When the (100) surface of RbKSb2S4 in C2 (7.6 Å film) is calculated with HSE06, the calculated smallest direct gap is 2.647 eV.
When Hf substituting for V in wolframite-type InVO4 in P2/c (1 in 4) is calculated with PBEsol, the net spin moment of the cell is 0.999 μB and the largest spin moment on one atom is 0.130 μB.
When a film, in (110) orientation, of AuSn intermetallic (about 15 Å thick, with Pd for the outermost Au) is calculated with PBEsol, the mean distance to the nearest neighbour is 2.827 Å, the height between the outermost atoms is 12.31 Å and the distance from a replaced site to the nearest atom of the rest of the film is 2.679 Å.
We ran PET-OMAD-S (machine-learned potential) on Cl substituting for Se (site 1 of 3) in Bi3AsSe3 in P21/m (1 in 12) (remark: doubtful: the cells may differ in a second way, such as a distortion that only some of them made, so their differences needn't come from the stated change) and found that its substitution energy is -1.07 eV.
When substitutional Cd on the Sc site in scandium orthoaluminate perovskite in Pnma, #62 (1 in 8) is calculated with PBEsol, the substitution energy is 8.14 eV.
When C substituting for S in 1T-NbS2 in P-3m1 (12.5% C) is calculated with LDA, the density of states within about 0.4 eV of the Fermi level is 0.372 states/eV per atom.
When a (100)-oriented surface of cesium copper selenide (CsCu$_5$Se$_3$) in Pmma, #51 (5.0 Å film) is calculated with PBEsol, the ionization potential is 3.90 eV.
When Fe substituting for Cd in chalcopyrite CdSiAs2 in I-42d (1 in 8) is calculated with PET-OMat-S (machine-learned potential), the substitution energy is 1.28 eV.
We ran BEEF-vdW on a (110)-oriented L10 VPt surface (13.2 Å film) and found that its work function is 4.90 eV.
We ran r²SCAN on Ta$_3$TiCo$_{12}$ intermetallic in Immm, #71 (remark: doubtful) and found that its formation energy is -0.07 eV/atom.
When TaMo2Se4S2 in Cm is calculated with vdW-DF2 (remark: doubtful: it includes the strain energy of another functional's geometry), the energy of mixing from TaMo2Se6 and TaMo2S6 in the Cm structure is -4.643 meV/atom.
When the neutral Al vacancy (site 2 of 5) in titanium monoaluminide in P3m1, #156 (40-atom cell) is calculated with PBEsol, the density of states within about 0.4 eV of the Fermi level is 0.868 states/eV per atom.
When elemental silicon in C2/m, #12 is calculated with r²SCAN, the lattice constant a is 10.72 Å, the lattice constant b is 3.841 Å and the lattice constant c is 6.543 Å.
We ran LDA on a (11$\bar{2}$0)-oriented surface of Mg$_4$Ag$_3$Sn intermetallic in R$\bar{3}$m, #166 (11.8 Å film) and found that its density of states within about 0.2 eV of the Fermi level is 0.369 states/eV per atom.
When a (0001)-oriented palladium surface in R$\bar{3}$m, #166 (13.6 Å film) is calculated with MS1, the work function is 5.18 eV. Measurements on Pd (Fm-3m) find a work function of 5.12 eV (given as chemical potential of solid metal).
When cesium nonachlorodibismuthate in P321, #150 is calculated with PBEsol+D3, the calculated smallest direct gap is 2.966 eV. As measured, Cs3Bi2Cl9 (Pnma) has a smallest direct gap of 4.42 eV (295 K, continuum onset).